Simulation summary

## tetragonal Cu2Ni2N (space group No. 123), under uniaxial strain of +1.6% in the [110] direction
hybrid DFT (HSE06) results
calculated energy gap: 0.0 eV

## TaNbRu2 (space group P4/mmm), +3% biaxial strain in the (100) plane
rSCAN results
N(E) within ~0.2 eV of EF: 0.829 states/eV per atom

## α-LiFeO2-type lithium indium oxide, ε_biax = +3.6% in the (001) plane
DFT (LDA) results
average electronic part of the relative permittivity: 4.619
long-wavelength index of refraction (isotropic average): 2.149
birefringence n∥ − n⊥ relative to the optic axis: -0.046

## Ba2SrCaTi4O12 (space group I4/mmm), +2% biaxial strain in the (110) plane
DFT (LDA) results
remark: doubtful
energy relative to the unstrained structure: 10.37 meV/atom

## Mg6CdZnO8 (space group P4/mmm), +1.5% biaxial strain in the (001) plane, other dimensions held
DFT-PBE results
average nearest-neighbor distance ⟨dNN⟩: 2.130 Å
minimum first-shell coordination distance d_min of O: 2.024 Å
maximum distance from O to its first-shell neighbors: 2.316 Å

## CuCo3 (space group P-6m2), +3.38% shear strain between [1-100] and [0001]
DFT-PBE results
N(E) within ~0.2 eV of EF: 1.019 states/eV per atom
average Fermi velocity: 2.753 10⁵ m/s
spin polarization near EF: -69.28 %
maximum spin magnetic moment on a single atom: 1.729 μB
energy relative to the unstrained structure: 2.727 meV/atom

## orthorhombic PVO4 (space group No. 65), ε_biax = +1.2% in the (001) plane
DFT (r2SCAN) results
maximum spin magnetic moment on a single atom: 1.298 μB
experimental value: PVO4 (Cmcm): ordered moment 0.8 μB (for V, at 2 K, by neutron diffraction, on a powder)

## Sc2Se3 (space group Pnma), +2% biaxial strain in the (100) plane, other dimensions held
revTPSS results
hole effective mass mh* harmonically averaged over directions: 0.487 m₀

## NdCoNi2B4 (space group Pm)
DFT-PBE results
heat of formation: -0.2 eV per atom

## tetragonal TeSe3 (space group No. 123)
DFT (r2SCAN) results
V/N: 25 Å3/atom

## tetragonal Pb4As2O (space group No. 139)
MACE-MPA-0 (machine-learned potential) results
remark: without LO-TO splitting
highest-frequency Γ mode without LO–TO splitting: 143 cm^-1

## orthorhombic Sn2In2Au (space group No. 41), ε_biax = +4.5% in the (001) plane
DFT (r2SCAN) results
N(E) within ~0.2 eV of EF: 0.336 states/eV per atom